rhombohedral Cd2SSe (space group R-3m, rhombohedral), 0.5 GPa by DFT-PBEsol => unit-cell parameter a 3.881 Å, cell parameter along the c axis 19.05 Å, density 6.732 g/cc, mean nearest-neighbor separation 2.729 Å, mean distance between the cadmium site and the 6 closest atoms 2.747 Å
willemite-II Si3N4, uniaxial strain ∥ [111]: +0.75% by HSE06@PBE => computed band gap 5.5 eV; vs experimental value: unstrained Si3N4 (amorphous): band gap 5.0 eV (approximate value)
rhombohedral Ga2Se2Te (space group R-3m, rhombohedral), lattice fixed to that of Sb2Se2Te by rev-vdW-DF2 => density of electronic states g(E) within roughly 0.2 eV on either side of the Fermi level 0.509 states/eV per atom
CoNi6Al (space group P4/mmm) by DFT-PBE => density of electronic states g(E) within roughly 0.2 eV on either side of the Fermi level 1.302 states/eV per atom, spin polarisation in the vicinity of the Fermi level -68.95 %, highest spin moment of any atom 1.863 μB
wurtzite BeO (space group P6_3mc, hexagonal) by TPSS => mean atomic volume 7 Å3/atom; vs experimental value: volume 6.90 Å³/atom (diffraction)
monoclinic CoPt2NiSi4 (space group Pm, monoclinic), +1% (001) biaxial strain by DFT-PBE => mean atomic volume 14 Å3/atom
trigonal GaAlPAs (space group P3m1, trigonal) by DFT (LDA) => mh* (harmonic average over directions) 0.207 m_0
orthorhombic Ba2YTaF12 (space group C222, orthorhombic), under uniaxial strain of +2% in the [010] direction, other dimensions fixed by HSE06@PBE => computed band gap 7.3 eV
rhombohedral InAlO3 (space group R3c, rhombohedral), lattice fixed to that of BiAlO3 by DFT-PBEsol => mean nearest-neighbor separation 1.995 Å, mean distance between the indium site and the 6 closest atoms 2.235 Å
HfZrGe2O8 (space group I-4), -2% biaxial strain in the (001) plane by MACE-MPA-0+D3(BJ) (machine-learned potential) => E(ε) − E(0) 11.54 meV/atom, direction-averaged in-plane stress σip (positive for tension) -8.915 GPa
orthorhombic HfGeSi2O8 (space group Immm, orthorhombic) by HSE03 => computed band gap 4.2 eV
CrP (space group P63/mmc), on the lattice of CrAs by DFT (LDA) (remark: doubtful) => average electron speed at the Fermi level 3.642 10⁵ m/s